First-principles data

GGA-PBEsol run on In4AsN3 (P-43m) finished: average volume per atom = 18 Å³/atom
LDA run on tetragonal Hf2Ga (I4/mcm) finished: average volume per atom = 19 Å³/atom; vs experiment: volume 19.74 Å³/atom (diffraction)
GGA-PBEsol run on hexagonal SiC (P6_3/mmc) finished: average volume per atom = 8 Å³/atom; vs experiment: SiC (R3m): volume 10.36 Å³/atom (diffraction)
GGA-PBEsol run on ceria (CeO2) (Fm-3m), at 5 GPa finished: average volume per atom = 13 Å³/atom; vs experiment: CeO2 (Fm-3m) at ambient pressure: volume 13.18 Å³/atom (298 K, diffraction)
GGA-PBE run on tetragonal Na2HgS2 (I4/mmm) finished: average volume per atom = 27 Å³/atom
GGA-PBEsol run on TiNbC2 (P4/mmm), 1 + 1 superlattice finished: average volume per atom = 10 Å³/atom
GGA-PBE run on cubic Li3Sb (Fm-3m), +0.8% strain applied along the [110] axis finished: average volume per atom = 18 Å³/atom; vs experiment: unstrained Li3Sb (Fm-3m): volume 17.64 Å³/atom (diffraction)
GGA-PBE run on D022 TiAl3, at 3 GPa finished: average volume per atom = 15 Å³/atom
GGA-PBE run on rhombohedral MgTiSe3 (R-3) finished: average volume per atom = 23 Å³/atom
GGA-PBEsol run on antifluorite Li2Te finished: average volume per atom = 22 Å³/atom; vs experiment: volume 22.93 Å³/atom (diffraction)
r²SCAN run on cubic CaSiF6 (Fm-3m) finished: average volume per atom = 15 Å³/atom
GGA-PBEsol run on inverse perovskite Ti3InN finished: average volume per atom = 14 Å³/atom